Computed values

PBE gives CsCl-type cesium bromide (space group Pm-3m, No. 221) (remark: doubtful) a hole eff. mass (directional harmonic avg.) of 1.411 m_e.
r²SCAN predicts that Sn4SSe2Te (space group Pmmm, No. 47) (+4.5% [001]/[010] shear strain) has a calculated bandgap energy of 0.00 eV.
PET-OMAD-S (machine-learned potential) gives AlCdHg4Sr2 (space group R-3m, No. 166) a c44 of 6.04 GPa.
PBEsol predicts that Ni3PdGe4 (space group Pm, No. 6) (-1.6% isotropic strain within the (010) plane) has an electronic density of states near the Fermi level (within about 0.2 eV) of 0.286 states/eV per atom, an E_strained − E_unstrained of 3.300 meV/atom and an average of the two in-plane principal stresses (tension taken as positive) of -2.449 GPa.
PBEsol gives hafnium diboride (space group P6/mmm, No. 191) (in the NbB2 lattice) (remark: without LO-TO splitting) a highest-frequency Γ mode without LO–TO splitting of 854 cm⁻¹.
PET-OMat-S (machine-learned potential) gives GeSiS2Se2 (space group C2, No. 5) (+1% [001] uniaxial strain, lateral dimensions fixed) (remark: doubtful: it relaxed to a cell whose proportions differ from the given one's by over 8%) an E_strained − E_unstrained of 0.298 meV/atom and a tension-positive uniaxial stress of 0.370 GPa.
Experimentally, SrSi2 (cubic, P4332) has a density of 3.35 g/cm³. PBEsol gives strontium disilicide (space group P6/mmm, No. 191) a mass density of 3.600 g/cm^3, a ⟨dNN⟩ of 2.673 Å, an a of 4.100 Å, a c-axis lattice parameter of 4.555 Å and an average distance from the Sr site to its 12 nearest neighbors of 3.285 Å.
PBEsol predicts that defect chalcopyrite Al2HgSe4 (P = 2 GPa) has a hole eff. mass (directional harmonic avg.) of 0.305 m_e.
Measurements on SiC (F-43m) find an electron mass of 0.345 m_e (cubic, average mass at X valley). LDA (VWN) gives 3C-SiC (space group F-43m) a conduction-band effective mass of 0.30 m_e.
In the lab, Mn3InN (Pm-3m) shows a saturation moment per atom of 0.618 μB (perovskite, ferromagnetic, per Mn atom). SCAN gives Mn3InN (space group Pm-3m) a net spin moment of 1.94 μB/atom.
PBE predicts that InLi3 (space group Fm-3m, No. 225) has a mass density of 3.071 g/cm^3, a ⟨dNN⟩ of 2.877 Å, an a of 6.644 Å and an average distance from the In site to its 8 nearest neighbors of 2.877 Å.
EAM (force field) predicts that NiCo4Fe (space group P3m1, No. 156) (biaxially strained by +1% in the (0001) plane, cell otherwise fixed) has an E_strained − E_unstrained of 2.692 meV/atom and an average of the two in-plane principal stresses (tension taken as positive) of 3.752 GPa.
Measurements on LaPO4 (P21/c) find a volume of 12.74 Å³/atom (diffraction). MACE-MPA-0+D3(BJ) (machine-learned potential) predicts that lanthanum phosphate (space group I41/amd, No. 141) has a volume of 13.7 A^3/atom.
PBE predicts that M'-lutetium tantalate (space group P2/c, No. 13) (remark: doubtful) has a hole eff. mass (directional harmonic avg.) of 1.853 m_e.
SCAN gives titanium digermanide (space group I4/mmm, No. 139) an electronic density of states near the Fermi level (within about 0.2 eV) of 0.877 states/eV per atom and an average electron speed at the Fermi level of 4.512 10⁵ m/s.
MACE-MPA-0 (machine-learned potential) gives PbZn3Te4 (space group P63mc, No. 186) (remark: without LO-TO splitting) a highest-frequency Γ mode without LO–TO splitting of 157 cm⁻¹.
vdW-DF-C09 predicts that TiMgS3 (space group P4mm, No. 99) (remark: doubtful) has a hole eff. mass (directional harmonic avg.) of 0.722 m_e.
rSCAN predicts that Sb2WO6 (space group Aea2) (remark: doubtful: it relaxed to a cell whose proportions differ from the given one's by over 8%) has a hole eff. mass (directional harmonic avg.) of 1.350 m_e.
PBEsol gives Hf2WMo2C5 (space group R-3m) an a of 3.152 Å, a c-axis lattice parameter of 38.13 Å, a mass density of 12.04 g/cm^3, a ⟨dNN⟩ of 2.204 Å, a d_min(C–first shell) of 2.169 Å and a longest C–neighbour distance in the first coordination sphere of 2.276 Å.
r²SCAN predicts that MoTiZr2N4 (space group I-4m2, No. 119) has a calculated bandgap energy of 0.00 eV.
SevenNet-l3i5 (machine-learned potential) predicts that SnPtCuAu (space group F-43m, No. 216) (remark: without LO-TO splitting) has a highest-frequency Γ mode without LO–TO splitting of 137 cm⁻¹.
LDA predicts that Mg2CaSb2 (space group P-3m1, No. 164) (+0.75% isotropic strain within the (0001) plane) has an E_strained − E_unstrained of 1.007 meV/atom and an average of the two in-plane principal stresses (tension taken as positive) of 0.779 GPa.
HSEsol gives cubic perovskite CaSnO3 (space group Pm-3m) (at 1.5 GPa) a calculated minimum direct band gap of 4.523 eV.
MACE-MPA-0 (machine-learned potential) predicts that NbW3Si8 (space group Cmmm) (+1% uniaxial strain along [010]) has a volume of 13.8 A^3/atom.